First-principles data

Within r2SCAN+rVV10, the (100) surface of Hf2CI2 [P21/m] is found to have a surface formation energy of 0.14 J/m2. InAlTe2 [I-42d] was studied in r2SCAN+rVV10, where its heat of formation equals -0.36 eV per atom. Within r2SCAN meta-GGA, Rh2SbTe3 [Pc, No. 7] is found to have a heat of formation of -0.49 eV per atom. Na2Cu2MgZnTe4 [Pm] was studied in r2SCAN meta-GGA, where its atomic volume equals 25.5 Å3/atom. Within r2SCAN+rVV10, CaF6Rb4 [R-3c, No. 167] is found to have an elastic shear modulus of 16 GPa and an E of 42 GPa. Within r2SCAN meta-GGA, a (11-22)-oriented surface of CSi3Sr2Th3 [P63/mcm, No. 193] is found to have a surface formation energy of 0.99 J/m2. Within revTPSS, SrO (strontium monoxide) [P-3m1, No. 164] is found to have a calculated minimum vertical gap between the valence and conduction bands of 3.36 eV. Experimentally, SrO (phase not stated) has a smallest direct gap of 5.79 eV (2 K, at X). W2IrN [P-6m2] was studied in r2SCAN meta-GGA, where its mass density equals 18.98 g/cc, its E_compound − E_competing phases equals 40 meV per atom, its E_coh per atom equals 7.31 eV per atom and its Fermi-level density of states equals 0.45 per eV per atom. Within RPBE, PdSbSe [P213, No. 198] (remark: on (100)) is found to have a Cdl (RPBE) of 14.4 μF/cm² and a potential of zero charge (RPBE) of -0.10 V. K3TaS4 [Pnma] was studied in r2SCAN+rVV10, where its net magnetization equals 0.00 Bohr magnetons per atom. The (001) surface of Cu3TaSe2S2 [Cmm2] was studied in r2SCAN meta-GGA, where its surface formation energy equals 0.48 J/m2. The (101) surface of NiGa16TiSn6O40 [P1] (no spin) was studied in r2SCAN meta-GGA (remark: may be polar), where its surface formation energy equals 1.22 J/m2. ordered Ga0.75Al0.25N [Cmcm, No. 63] was studied in HSE06 hybrid DFT, where its calculated minimum vertical gap between the valence and conduction bands equals 3.71 eV, its mass density equals 5.22 g/cc and its E_compound − E_competing phases equals 50 meV per atom. When Ga0.75Al0.25N (alloy, P63mc) is measured, the band gap is 3.95 eV (film, 106 nm, 300 K, spectroscopic ellipsometry). Within r2SCAN meta-GGA, O2PbY [R-3m, No. 166] is found to have an elastic shear modulus of 40 GPa and an E of 106 GPa. Cu5Hf8Pb2 [P4/mmm, No. 123] was studied in r2SCAN meta-GGA, where its elastic shear modulus equals 34 GPa and its E equals 90 GPa. Within r2SCANh, BCuLi2S5Sn [C2221, No. 20] is found to have a heat of formation of -0.78 eV per atom. Within DFT (PBEsol), YHf2N3 [P63mc] is found to have an atomic volume of 12.2 Å3/atom. Within HSE06 hybrid DFT, Ca3LaN3 [P63/mmc, No. 194] is found to have a calculated minimum vertical gap between the valence and conduction bands of 1.75 eV. Within r2SCAN meta-GGA, Zr2Co [I4/mcm] is found to have a heat of formation of -0.17 eV per atom. Measurements on Zr2Co (I4/mcm) find a formation enthalpy of -79.19 kJ/mol (298 K, direct synthesis calorimetry). Within r2SCAN meta-GGA, AgNpO4 [R-3m, No. 166] is found to have a heat of formation of -1.98 eV per atom. monazite-type BiPO4 [P21/c] was studied in r2SCAN meta-GGA, where its heat of formation equals -2.09 eV per atom. When it is measured, the formation enthalpy is -1173 kJ/mol (monoclinic). KSiSrTe3 [Cmce, No. 64] was studied in the study of doping limits (r2SCAN, against HSE06's band edges), where its n-type doping limit below the conduction band minimum equals 1.37 eV. TlSbF6 (thallium(I) hexafluoroantimonate) [R-3, No. 148] was studied in HSE06 hybrid DFT, where its calculated bandgap energy equals 5.46 eV. Within r2SCAN+rVV10, Ir2SSnTe2 [Pc, No. 7] is found to have an atomic volume of 20.5 Å3/atom. Within r2SCAN meta-GGA, CaB6O10 [P213] is found to have an elastic shear modulus of 37 GPa and an E of 98 GPa. Within HSE06 hybrid DFT, ordered K0.5Na0.5GaO2 [I-4, No. 82] is found to have a calculated minimum vertical gap between the valence and conduction bands of 4.59 eV, a calculated band gap including spin-orbit coupling of 4.59 eV, a mass density of 3.88 g/cc and an E_compound − E_competing phases of 33 meV per atom. Within RPBE, the (0001) surface of Tc3Co [R-3m] is found to have a H adsorption energy (RPBE) of -0.75 eV, a ΔE_NH* (RPBE) of -0.63 eV and a RPBE adsorption energy difference ΔE_H − ΔE_NH of -0.12 eV. Within r2SCAN meta-GGA, N4WZn3 [Pmn21, No. 31] is found to have a net magnetization of 0.00 Bohr magnetons per atom. Within r2SCAN meta-GGA, ordered Ta1.25Nb0.75C [Pm, No. 6] is found to have a mass density of 12.28 g/cc, an E_compound − E_competing phases of 2 meV per atom, an E_coh per atom of 8.12 eV per atom and a Fermi-level density of states of 0.19 per eV per atom. Within r2SCAN meta-GGA, PbPt3Sn5 [C2/c, No. 15] is found to have a bulk modulus K of 100 GPa. The (10-10) surface of NiCuSb2 [P-3m1] (no spin) was studied in r2SCAN meta-GGA, where its surface formation energy equals 0.72 J/m2. A (001)-oriented surface of Ge6In14PdS28 [P-1, No. 2] was studied in r2SCAN meta-GGA, where its surface formation energy equals 0.23 J/m2.